Crystal  Space group  Case  Theory  Remark  Result  measured
alpha-cristobalite GeO2  -  (100)-oriented surface, 5.0-Å-thick slab  HSE06  -  calculated E_g^dir 5.575 eV  bulk GeO2 (rutile, P42/mnm): band gap = 4.68 eV (10 K, optical absorption)
N1 Zr4  #221  -  LDA  -  near-Fermi-level density of states (DOS, window half-width ≈ 0.4 eV) 0.879 states/eV per atom  -
C2 Hf1 N2 Ti7  #25  substitutional P on the C site (site 2 of 2), substituted fraction x = 1/8  r2SCAN  -  near-Fermi-level density of states (DOS, window half-width ≈ 0.4 eV) 0.528 states/eV per atom  -
In1 La1 Ni1  #189  (10-10)-oriented surface, 19.2-Å-thick slab  r2SCAN  -  average nearest-neighbour interatomic distance 2.827 Å; film thickness measured between the outermost atomic centers 18.00 Å; shortest nearest-neighbor distance 2.670 Å  -
Eu  #194  (11-20)-oriented surface, 11.4-Å-thick slab  PBEsol  -  work function φ 2.7 eV  Eu (A2 (bcc), Im-3m): work function = 2.54 eV (thermionic)
Ag3 Nb1 S4  #215  substitutional Cd on the Ag site, substituted fraction x = 1/12  WC  -  M_tot per cell 1 Bohr magnetons; largest on-site spin moment 0.300 Bohr magnetons  -
Rb2KTa2NbO9  P3m1  -  PBEsol  -  m_e* 0.53 mₑ  -
Au1 Nb1 S3  #63  neutral H interstitial defect, 30-atom supercell, elemental reference states  OFR2  doubtful: it includes the strain energy of another functional's geometry  formation energy 0.7 eV  -
Cd4Se3Te  Amm2  S substituting for Te, 1 in 4  HISS  -  calculated maximum gap around the Fermi energy 1.640 eV; calculated HOMO-LUMO gap 1.640 eV  -
Ag1 Ga1 Se3 Zn1  #8  -  OFR2  doubtful: it includes the strain energy of another functional's geometry  E_form -0.5 eV/atom  -
Hf2 O1  #58  -  r2SCAN  -  near-Fermi-level density of states (DOS, window half-width ≈ 0.4 eV) 0.320 states/eV per atom  -
Hf1 S6 Se2 Sn3  #156  neutral interstitial Sn, simulation box of 36 atoms  LDA  doubtful  M_tot per cell 0.000 Bohr magnetons  -
B1 C1 Pd1 Y1  -  film, in (100) orientation,, ~9 Å thick, indexed on the ordered crystal's axes, outermost Pd replaced by Pt  PBEsol  -  average nearest-neighbour interatomic distance 1.883 Å; thickness between the outermost atoms 7.544 Å; substituent–host NN distance in the slab 2.175 Å  -
Ga1 O4 Ta1  #30  neutral O vacancy (next to 2 Ga and 1 Ta), 24-atom supercell, elemental reference states  GAM  doubtful: it includes the strain energy of another functional's geometry  formation energy 4.3 eV  -
Se4 Sn3  #166  neutral O interstitial defect, simulation box of 28 atoms  optPBE-vdW  -  near-Fermi-level density of states (DOS, window half-width ≈ 0.4 eV) 0.383 states/eV per atom  -
Ca6SnSiO2  P4/mmm  -  r2SCAN  -  excess enthalpy over a mechanical mixture of Pm-3m Ca3SnO and Pm-3m Ca3SiO 3.532 meV per atom  -
La1 Rh4 Si4 Y1  #123  -  r2SCAN+SOC  -  near-Fermi-level density of states (DOS, window half-width ≈ 0.4 eV) 0.445 states/eV per atom  -
Sc4 Si1 Zn3  #166  -  PBEsol  -  frequency of the lowest Γ-point optical mode (negative values denote imaginary frequencies) 94.68 1/cm  -
Ga1 In6 N8 Sc1  #6  neutral Ga-on-In antisite (site 5 of 6), 32-atom supercell, elemental reference states  HSE06  -  formation energy -0.9 eV  -
double perovskite Ba2YMoO6  -  -  r2SCAN  -  a 8.391 Å; volumetric mass density 6.246 g/cc; average nearest-neighbour interatomic distance 2.192 Å; shortest nearest-neighbor distance 1.964 Å  a = 8.392 Å (297.8 K, neutron powder diffraction)
Bi1 Cl6 Co1 Rb1  #149  (11-20)-oriented surface, 13.4-Å-thick slab  PBEsol  doubtful: the cell isn't fully relaxed  VBM depth below vacuum 5.4 eV  -
Cd5 Mg1 Te6  #146  -  DD-r2SCANH  -  calculated maximum gap around the Fermi energy 2.226 eV; calculated HOMO-LUMO gap 2.226 eV  -
Mg3 O4 Zn1  #8  substitutional Au on the Mg site (site 1 of 3), substituted fraction x = 1/12  LDA  -  M_tot per cell 1 Bohr magnetons; largest on-site spin moment 0.385 Bohr magnetons  -
SrCaAuAg  F-43m  (110) surface, 5.2 Å film  HSE06  doubtful: it includes the strain energy of another functional's geometry  surface energy γ 0.4 J m-2  -